First-principles data

DFT (PBEsol) predicts that Si5C3Ge2 (I-4m2) (uniaxial [001] strain of +1.2%) has a cell volume per atom of 13.8 Å³/atom.
PBE+D3(BJ) gives WNbS4 (P-6m2) ((0001) in-plane biaxial strain of -0.5%) an average DOS within approximately ±0.2 eV of the Fermi level of 0.416 states/eV per atom, an E(ε) − E(0) of 0.923 meV atom⁻¹ and a ⟨σ∥⟩ (tension positive) of -1.391 GPa.
optB88-vdW gives α-SnS a cell volume per atom of 25.2 Å³/atom. In the lab, it shows a volume of 24.54 Å³/atom (diffraction).
DFT (PBEsol) gives RuCo (R-3m) (+1.8% shear, axes [11-20] and [1-100]) (remark: not the ground state) a calculated electronic band gap of 0.00 eV.
vdW-DF-C09 predicts that In4GaSb2As3 (R3m) has a cell volume per atom of 30.4 Å³/atom.
r2SCAN meta-GGA predicts that HfZr2TiS8 (P-4m2) has a cell volume per atom of 20.1 Å³/atom.
MACE-MPA-0 (machine-learned potential) gives tetragonal BaTiO3 (uniaxial [001] strain of -1%) (remark: without LO-TO splitting) a highest optical phonon frequency at Γ of 539 cm^-1. Experimentally, unstrained BaTiO3 (P4mm) has a highest zone-centre phonon of 515 cm⁻¹ (single crystal, Raman).
r2SCAN meta-GGA predicts that InS (P63mc) has an average vF of 4.068 10⁵ m/s and a total-energy difference E − E_Pnnm of 306.2 meV atom⁻¹.